Calculated properties

Crystal & Space group & Case & Method & Remark & Calculated smallest direct gap [eV] & measured \\
\hline
AlCdInO4 & R3m & - & r²SCAN & - & 1.657 & - \\
Sc₄AlN₅ & C2/m, #12 & - & r²SCAN & - & 1.726 & - \\
In2GaYN4 & Pm & at 1.5 GPa & HSE06@PBE & - & 1.695 & - \\
Pb2TiSnO6 & Amm2 & - & GW (G0W0@PBE) & - & 3.496 & - \\
La₂S₂Te & I4/mmm, #139 & - & PBE+D3 & - & 1.219 & - \\
hexagonal Ge₂Sb₂Te₅ & - & +3.6% shear strain between [11-20] and [0001] & LDA & doubtful: the k-points may have missed a band edge, or a crossing of bands & 0.269 & unstrained Ge2Sb2Te5 (hexagonal, P-3m1): optical gap 0.5 eV \\
NbN & I4₁md, #109 & - & HSEsol & - & 1.191 & - \\
WMoTe4 & P-6m2 & +0.8% uniaxial strain along [1-100] & PBE0@PBE & - & 1.984 & - \\
wurtzite BP & - & - & LDA & - & 2.766 & BP (F-43m): smallest direct gap 4.25 eV (film, photo- and electroreflectance) \\
Pb₂ZrTiO₆ & I4mm, #107 & -1.5% biaxial strain in the (001) plane & PBEsol0 & - & 4.475 & - \\
Li₂NbBiO₆ & R3, #146 & - & PBE0@PBE & - & 3.717 & - \\
B1 NaI & - & -1.2% biaxial strain in the (001) plane & GW (G0W0@LDA) & - & 5.705 & unstrained NaI (rock salt, Fm-3m): band gap 5.9 eV (mostly low-temperature values) \\